First-principles data

Formula & Space group & Case & Method & Remark & Result & measured \\
\hline
CaFe2O4-type TiCrNaO$_{4}$ & - & - & r2SCAN+U & the magnetic order is undecided & magnetic moment 0.43 μB per atom & - \\
CoGaSb2 & Pm & - & r2SCAN+rVV10 & - & magnetic moment 0.11 μB per atom & - \\
ZrTa2Ge3 & P-6m2 & - & r2SCAN & - & volumetric mass density 9.99 g/cc; energy relative to the most stable decomposition products 357 meV atom⁻¹; E$_{coh}$ 5.75 eV per atom; DOS at E$_{F}$ 0.59 per eV per atom & - \\
CuTiSr & P4mm & - & r2SCAN & - & formation energy per atom 0.00 eV per atom & - \\
VGaO$_{3}$ & R-3 & - & r2SCAN+U & - & maximum magnetic moment on an individual atom 1.50 μ_B; J$_{s}$ 0.00 T; ferromagnetic stabilization energy relative to the lowest competing magnetic order -18 meV per magnetic atom & - \\
ZrCaSe$_{3}$ & Pnma & - & r2SCAN & - & formation energy per atom -1.84 eV per atom & - \\
Mo$_{4}$YN$_{5}$ & Pmma & - & r2SCAN+rVV10 & - & magnetic moment 0.00 μB per atom & - \\
Fe$_{2}$CuO$_{4}$ & C2/m & - & r2SCAN+U & - & formation energy per atom -1.31 eV per atom & Fe2CuO4 (phase not stated): formation enthalpy = -231.35 kcal/mol, or -1.4332 eV/atom (298 K) \\
Bi$_{2}$Sb$_{2}$TeSe$_{5}$ & P-1 & - & r2SCAN+rVV10 & - & average volume per atom 30.4 A^3/atom & - \\
VO & R-3m & - & HSE06 & - & average volume per atom 10.5 A^3/atom & VO (Fm-3m): volume = 8.74 Å³/atom (diffraction) \\
W2Ge & Pmma & - & r2SCAN & - & volumetric mass density 13.22 g/cc; energy relative to the most stable decomposition products 97 meV atom⁻¹; E$_{coh}$ 6.51 eV per atom; DOS at E$_{F}$ 0.33 per eV per atom & - \\
frankdicksonite (BaF$_{2}$) & - & partner: Ag(111), face: (1 1 1) & r2SCAN & - & r2SCAN work of adhesion to Ag(111) 0.17 J/m²; wetting ratio with the silver (111) surface calculated using the r²SCAN meta-GGA 0.10; interface energy γ$_{int}$ with the (111) face of silver from r²SCAN 1.08 J/m² & - \\